{"compound": "In₇N₂P₄As", "space_group": "R3m", "system": "-1.5% strain applied along the [11-20] axis", "method": "HSE06", "volume [Å³ per atom]": 22.8}
{"compound": "Ca4BiS2Br", "space_group": "I4/mmm", "method": "BEEF-vdW", "volume [Å³ per atom]": 28.4}
{"compound": "Cd2PbSSeTe", "space_group": "I4mm", "method": "PBEsol", "volume [Å³ per atom]": 25.0}
{"compound": "Au2AgZn", "space_group": "P4/mmm", "method": "r²SCAN-L", "volume [Å³ per atom]": 17.0}
{"compound": "Ga3AlAs3P", "space_group": "R3m", "method": "PBEsol", "volume [Å³ per atom]": 22.1}
{"compound": "CaLaAl2Si2", "space_group": "C2/m", "method": "PET-OMAD-S (machine-learned potential)", "volume [Å³ per atom]": 21.9}
{"compound": "CsGdO2", "space_group": "P63/mmc", "method": "HSE06", "volume [Å³ per atom]": 19.1}
{"compound": "Cd₅ZnO₆", "space_group": "R32", "method": "HSE06", "volume [Å³ per atom]": 14.9}
{"compound": "Cu₄Ni", "space_group": "I4/m", "method": "HSE06", "volume [Å³ per atom]": 11.6}
{"compound": "NS2O", "space_group": "P-1", "system": "at 2 GPa", "method": "r²SCAN+D3(BJ)", "volume [Å³ per atom]": 16.3}
{"compound": "Nb (niobium)", "space_group": "Im-3m", "system": "-0.75% strain applied along the [001] axis", "experiment": "unstrained Nb (Im-3m): volume = 17.98 Å³/atom (diffraction)", "method": "r²SCAN", "volume [Å³ per atom]": 18.0}
{"compound": "YSr₂Ba", "space_group": "P4/mmm", "method": "HSE03", "volume [Å³ per atom]": 50.6}
{"compound": "ordered Sr₁.₅Ca₀.₅NBr", "space_group": "Pm", "method": "PET-OMAD-S (machine-learned potential)", "volume [Å³ per atom]": 22.8}
{"compound": "AgLaMg₂", "space_group": "F-43m", "method": "MS0", "volume [Å³ per atom]": 24.1}
{"compound": "BaGeSb", "space_group": "P-6m2", "method": "HSE03", "volume [Å³ per atom]": 33.3}
{"compound": "HgZnS2", "space_group": "Pna21", "system": "+1% biaxial strain in the (001) plane", "method": "optB88-vdW", "volume [Å³ per atom]": 23.7}
{"compound": "hexagonal potassium antimonide", "experiment": "volume = 42.02 Å³/atom (diffraction)", "method": "HSE06", "volume [Å³ per atom]": 43.3}
{"compound": "BaSrCrTaO6", "space_group": "F-43m", "system": "at 8 GPa", "method": "r²SCAN", "remark": "not the ground state", "volume [Å³ per atom]": 12.2}
{"compound": "B₂PAs", "space_group": "Pmc2₁", "system": "(001) in-plane biaxial strain of +2.4%", "method": "rSCAN", "volume [Å³ per atom]": 13.2}
{"compound": "MoC (molybdenum monocarbide)", "space_group": "P2₁/m", "method": "HSE06", "volume [Å³ per atom]": 10.9}
{"compound": "SnInSb", "space_group": "P6₃mc", "system": "-2.4% strain applied along the [0001] axis", "method": "r²SCAN", "volume [Å³ per atom]": 29.7}
{"compound": "InCu₂Rh₃", "space_group": "P4/mmm", "method": "PBEsol", "volume [Å³ per atom]": 13.8}
{"compound": "Ga₂SiTe", "space_group": "I-42d", "system": "+2% strain applied along the [001] axis", "method": "r²SCAN", "volume [Å³ per atom]": 26.0}
{"compound": "Al3B2P5", "space_group": "R3m", "method": "r²SCAN", "volume [Å³ per atom]": 17.0}